Simulation summary

cubic cesium lead fluoride (Pm$\bar{3}$m) (+1.5% biaxial strain in the (001) plane, other dimensions held) was studied in PBE, where its ΔE vs. the undeformed cell equals 2.298 meV atom⁻¹ and its mean in-plane normal stress in the tension-positive convention equals 1.357 GPa.
Measurements on unstrained InP (zinc blende (B3), F-43m) find a highest zone-centre phonon of 306.9 cm⁻¹ (confocal micro-Raman). zincblende indium phosphide (+3% biaxial strain in the (001) plane, other dimensions held) was studied in PBE+D3(BJ) (remark: without LO-TO splitting), where its top zone-centre optical mode equals 274 1/cm.
ZrNiSi$_{2}$ (P4/mmm) (on the lattice of TiNiSi2) was studied in PBE, where its average nearest-neighbor distance equals 2.600 Å and its mean bond length between the Zr site and its 12 nearest neighbours equals 2.632 Å.
TiTa (Cmmm) (-0.5% biaxial strain in the (010) plane) was studied in PBE, where its atomic volume equals 17.6 Å³ per atom.
A two-dimensional (2D) nanosheet of WMoS$_{4}$ (+1.5% biaxial strain in its plane) was studied in TPSS, where its IP equals 5.82 eV.
When unstrained SnS1.25Se0.75 (alloy, P-3m1) is measured, the optical gap is 1.71 eV (300 K, piezoreflectance). Within B3LYP, Sn$_{4}$S$_{5}$Se$_{3}$ (P3m1) (-3% biaxial strain in the (0001) plane) is found to have a calculated E$_{gap}$ of 1.07 eV.
Within SevenNet-l3i5 (machine-learned potential), HfMoCo$_{4}$ (F$\bar{4}$3m) is found to have an atomic volume of 12.8 Å³ per atom.
Experiment gives V2AlC (P63/mmc) a formation enthalpy of -188 kJ/mol (give or take 0.037, at 298 K, from a reaction's equilibrium temperature). V2AlC MAX phase (P63/mmc) was studied in MACE-MPA-0 (machine-learned potential), where its heat of formation equals -0.54 eV per atom.
Within rev-vdW-DF2, HgPbSSe (P3m1) is found to have an atomic volume of 32.7 Å³ per atom.
Mg$_{3}$SnO$_{4}$ (C2/m) was studied in PBE, where its atomic volume equals 11.9 Å³ per atom.
Within PBE+U, Gd$_{3}$Ni$_{4}$Si$_{2}$P$_{2}$ (Immm) is found to have a largest atomic spin magnetic moment of 6.920 μB.
TiCo2Al2 (I4/mmm) (+1% biaxial strain in the (001) plane) was studied in EAM (force field), where its atomic volume equals 14.4 Å³ per atom.
In$_{2}$ScGa$_{2}$AlN$_{6}$ (Cm) (-0.5% uniaxial strain along [001]) was studied in LDA, where its direction-averaged hole mass m$_{h}$ (harmonic mean) equals 1.157 m0.
Within PET-OMat-S (machine-learned potential), FePd3B4 (Pm) is found to have a Hill shear modulus of 65.52 GPa and a VRH Young's modulus of 176.8 GPa.
Within PBEsol, SnSi$_{7}$C$_{5}$Ge$_{3}$ (Pm) (-0.75% biaxial strain in the (010) plane) is found to have an atomic volume of 13.5 Å³ per atom.
GeSb2Se4 (R-3m) was studied in LDA (remark: doubtful: it includes the strain energy of another functional's geometry), where its relative energy E$_{rel}$ (reference: I$\bar{4}$m2 structure) equals 86.56 meV atom⁻¹.
PbC$_{11}$ (P$\bar{6}$m2) was studied in rev-vdW-DF2, where its atomic volume equals 11.6 Å³ per atom.
Within WC, BaCaTi$_{2}$O$_{6}$ (P4/mmm) (on the lattice of BaSrTi2O6) (remark: doubtful) is found to have a direction-averaged hole mass m$_{h}$ (harmonic mean) of 1.173 m0.
In the lab, SiO2 (P42/mnm) at ambient pressure shows an optical gap of 8.75 eV (single crystal, 290 K, optical absorption threshold). silica (P6$_{2}$22) (at 5 GPa) was studied in HSE06@PBE, where its calculated minimum direct band gap equals 7.680 eV.
Within PBE, Hf$_{2}$NbSiO$_{8}$ (Cmm2) (on the lattice of Hf2TiSiO8) (remark: doubtful) is found to have a D(E) averaged from about 0.4 eV below to about 0.4 eV above E$_{F}$ of 0.248 states/eV per atom.
Ti$_{2}$NbPt (Fm$\bar{3}$m) was studied in PBE, where its bulk modulus B$_{0}$ equals 171 GPa.
strontium magnesium niobate (P$\bar{3}$m1) (on the lattice of Ba3MgNb2O9) was studied in PBE, where its average nearest-neighbor distance equals 2.170 Å and its mean bond length between the Sr site and its 12 nearest neighbours equals 2.915 Å.
L12 Pd$_{3}$Fe (-1.2% biaxial strain in the (001) plane) was studied in MEAM (force field), where its atomic volume equals 14.1 Å³ per atom.
When WTe2 (1T', 6-layer polytype) is measured, the band gap is 0.06 eV (quantum spin Hall monolayer on bilayer graphene/6H-SiC, scanning tunneling spectroscopy). 2H-WTe2 (P63/mmc) (+0.8% biaxial strain in the (0001) plane) was studied in PBE, where its calculated E$_{gap}$ equals 0.79 eV.